Calculated properties

TiNb2TaO8 (No. 6) (under biaxial strain of +1.2% in the (010) plane) was studied in DFT-PBE (remark: doubtful), where its magnetization M equals 0.0 Bohr magnetons per atom. Within DFT-PBE, Sr2Mn14In3 (No. 148) is found to have a magnetization M of 0.0 Bohr magnetons per atom. Within DFT (LDA), TiCoAl2 (No. 139) is found to have a magnetization M of 0.3 Bohr magnetons per atom. BaCr2Sb2S (No. 123) was studied in DFT-PBE, where its magnetization M equals 1.2 Bohr magnetons per atom. manganese monotelluride (No. 194) was studied in PW91 (remark: not the ground state), where its magnetization M equals 1.9 Bohr magnetons per atom. Measurements on unstrained Fe0.333Co0.333Ni0.333 (alloy, Fm-3m) find a saturation moment per atom of 1.702 μB (5 K, SQUID magnetometry). FeCoNi (No. 156) (under biaxial strain of +1% in the (0001) plane) was studied in DFT (LDA), where its magnetization M equals 1.6 Bohr magnetons per atom. Within DFT-r2SCAN, Li3Co4BiO8 (No. 12) is found to have a magnetization M of 0.0 Bohr magnetons per atom. Cs2NaNiF6 (No. 225) was studied in DFT-PBE, where its magnetization M equals 0.1 Bohr magnetons per atom. Within AM05, HfVPtSe6 (P3m1) is found to have a magnetization M of 0.0 Bohr magnetons per atom. Within DFT-PBE, Co3Ni3Cd2C2 (No. 99) (under biaxial strain of +1% in the (110) plane) is found to have a magnetization M of 0.1 Bohr magnetons per atom. SrFe2HfO6 (No. 146) (under biaxial strain of +2% in the (0001) plane) was studied in optB88-vdW, where its magnetization M equals 0.0 Bohr magnetons per atom. Zr3VN4 (No. 221) was studied in PW91, where its magnetization M equals 0.0 Bohr magnetons per atom. Within DFT-PBEsol, MnFeCoNi5 (No. 25) (under biaxial strain of +1% in the (001) plane) is found to have a magnetization M of 1.3 Bohr magnetons per atom. Within PBE+U, BaBi2Ni2O7 (No. 155) is found to have a magnetization M of 0.0 Bohr magnetons per atom. Fe2OF3 (Cmcm) was studied in PBE+U (remark: not the ground state), where its magnetization M equals 1.5 Bohr magnetons per atom. Within DFT-PBEsol, V2FeAu (No. 123) (8 GPa) (remark: doubtful) is found to have a magnetization M of 0.2 Bohr magnetons per atom.